With DFT (LDA), we obtain for Ag2AlFeCl6I2 (P1) (spins ferromagnetic) a calculated band gap of 0.56 eV.

With DFT-HSE06, we obtain for YGeTaO6 (P312) (-3% biaxial strain in the (0001) plane, other dimensions held) a calculated band gap of 5.56 eV.

With BLYP, we obtain for Ca3Ga3Sn2VO14 (P321) a calculated band gap of 1.77 eV.

With DFT-HSE06, we obtain for CV2 (Pbcn) (at 2.5 GPa) a calculated band gap of 0.00 eV. Measurements on VC0.5 (alloy, orthorhombic, Pbcn) at ambient pressure find a band gap of 0 eV (a metal, no gap).

With evGW@r2SCAN, we obtain for Tl2RbAsF6 (Fm-3m) (on the lattice of Cs2RbAsF6) a calculated band gap of 5.20 eV.

With DFT-r2SCAN, we obtain for CuCoC4N4Se4 (I-4) a calculated band gap of 0.00 eV.

With evGW@r2SCAN, we obtain for Sr3Sb2O8 (R-3m) (remark: doubtful: the differences between the cells may be largely numerical noise or rounding) a calculated band gap of 5.68 eV.

With DFT-r2SCAN, we obtain for Mg2CdZnO4 (Pm) a calculated band gap of 1.96 eV.

Calculations on PbO2 (Pnma) (-0.75% biaxial strain in the (010) plane) with DFT-PBEsol yield a calculated band gap of 0.00 eV. When unstrained PbO2 (β, P42/mnm) is measured, the optical gap is 1.7 eV.

With DD-r2SCANH, we obtain for C18H4Cl4N4S4 (P-1) (at 1.5 GPa) (remark: doubtful: the k-mesh, or the interpolation on it, may be too coarse) a calculated band gap of 2.13 eV.

Calculations on Zr4Pt4SnGeSi2 (Pm) (-1.2% uniaxial strain along [001]) with evGW@r2SCAN yield a calculated band gap of 1.53 eV.

Calculations on HfTiN (P4/nmm) with DFT-HSE06 yield a calculated band gap of 0.00 eV.

Calculations on CH3SiNO (Pnma) (-2% biaxial strain in the (001) plane) with rev-vdW-DF2 yield a calculated band gap of 5.90 eV.

Calculations on BaMgAg5P2 (P4/mmm) with DFT-HSE06 yield a calculated band gap of 0.00 eV.

Calculations on Al2InGa5As7Sb (Pm) (+0.5% uniaxial strain along [001]) with DFT-HSE06 (remark: doubtful: the result may owe much to the strain of another method's geometry) yield a calculated band gap of 0.36 eV.

Calculations on TiNb15 (Pm-3m) (+2.4% biaxial strain in the (110) plane, other dimensions held) with DFT-r2SCAN yield a calculated band gap of 0.00 eV.

Calculations on LiSr2AuO4 (P4/mmm) with B3PW91 yield a calculated band gap of 3.28 eV.

Calculations on Ba3ScAlO6 (Cmcm) with HSE12s yield a calculated band gap of 3.35 eV.

Calculations on WCo4Pd4 (Cm) with DFT-HSE06 yield a calculated band gap of 0.00 eV.

Calculations on BiAs3Se6 (P21/m) (-1.5% biaxial strain in the (001) plane) with DFT-PBEsol (remark: doubtful: it relaxed to a cell whose proportions differ from the given one's by over 8%) yield a calculated band gap of 0.47 eV.

Calculations on Ba6SiGeO2 (I-42m) (-3% uniaxial strain along [110]) with DFT-r2SCAN (remark: doubtful: the gap is so narrow that the bands may be crossed or inverted) yield a calculated band gap of 0.08 eV.

Calculations on K3Mg2F7 (I4/mmm) (-2% biaxial strain in the (001) plane) with DFT-PBEsol yield a calculated band gap of 6.89 eV.

Calculations on AgH2OCl (Pmma) with DD-r2SCANH yield a calculated band gap of 4.33 eV.

With DFT-HSE06, we obtain for MgPbZnSe3 (P3m1) a calculated band gap of 0.74 eV.

With DFT-HSE06, we obtain for SrLaCuS3 (Cmcm) (+1.6% uniaxial strain along [010]) a calculated band gap of 2.34 eV. Experimentally, unstrained SrLaCuS3 (alloy, Pnma) has a band gap of 1.86 eV (diffuse reflectance).

Calculations on Sr2HgGe (P4/mmm) (P4/mmm order with 67% unlike pairs) with LDA (VWN) yield a calculated band gap of 0.00 eV.

Calculations on InSeO3F (P-1) (on the lattice of ScSeO3F) with DFT-HSE06 yield a calculated band gap of 4.62 eV.

Calculations on C28H20N2O4 (C2/c) with HSE06+D3(BJ) yield a calculated band gap of 1.73 eV.

Calculations on Cu3TaS3Te (R3m) (-1% uniaxial strain along [1-100]) with B3LYP yield a calculated band gap of 2.89 eV.

Calculations on Mg2Ti2Ir2InAl (P-4m2) (+1% biaxial strain in the (001) plane, other dimensions held) with DFT-HSE06 yield a calculated band gap of 1.21 eV.

Calculations on Ti4CrN4 (I4/m) (+2.4% biaxial strain in the (001) plane) with DFT-HSE06 yield a calculated band gap of 0.00 eV.

With rVV10, we obtain for V2SSe3 (Pmm2) a calculated band gap of 0.00 eV.